DFT results

| formula | space group | system | theory | remark | highest zone-center phonon frequency [cm⁻¹] | measured |
|---|---|---|---|---|---|---|
| delafossite copper indium oxide | - | - | r²SCAN | without LO-TO splitting | 672 | highest zone-centre phonon = 678 cm⁻¹ (3-layer polytype, powder, Raman) |
| GeSiO4 | C222_1 | +1% (010) biaxial strain | r²SCAN | without LO-TO splitting | 1123 | - |
| ZnCd3Te4 | P-43m | - | bond-order (force field) | without LO-TO splitting | 220 | - |
| GaBAsSb | R3m | - | GGA-PBE | without LO-TO splitting | 591 | - |
| Sr2ZrTiO6 | Amm2 | - | GGA-PBEsol | without LO-TO splitting | 769 | - |
| nantokite (cuprous chloride) | - | - | GGA-PBEsol | without LO-TO splitting | 167 | highest zone-centre phonon = 166 cm⁻¹ (4.2 K, inelastic neutron scattering) |
| Li4MgCdO4 | C2/m | - | MACE-MPA-0 (machine-learned potential) | without LO-TO splitting | 568 | - |
| WMoS2Se2 | P-6m2 | - | SevenNet-l3i5+D3(BJ) (machine-learned potential) | without LO-TO splitting | 456 | - |
| Pb2SSe | P4/mmm | +2% uniaxial deformation along [001] | BLYP | without LO-TO splitting | 83 | - |
| HfZr | P-6m2 | - | SevenNet-l3i5 (machine-learned potential) | without LO-TO splitting | 102 | - |
| zinc blende manganese mononitride | - | - | PET-OMat-S (machine-learned potential) | without LO-TO splitting | 550 | - |
| Cs2AgYF6 | Fm-3m | - | LDA | without LO-TO splitting | 524 | - |
| TiWAs2 | Imm2 | +1% (010) biaxial strain | PET-OMat-S (machine-learned potential) | without LO-TO splitting | 314 | - |
| TaCu5 | R-3c | - | MACE-MPA-0 (machine-learned potential) | without LO-TO splitting | 209 | - |
| InLi3O2 | Cmce | - | SevenNet-0 (machine-learned potential) | doubtful: it relaxed to a cell whose proportions differ from the given one's by over 8%; without LO-TO splitting | 677 | - |
| c-silicon | - | - | r²SCAN | without LO-TO splitting | 516 | highest zone-centre phonon = 520.2 cm⁻¹ (diamond, single crystal, 298 K, Raman scattering) |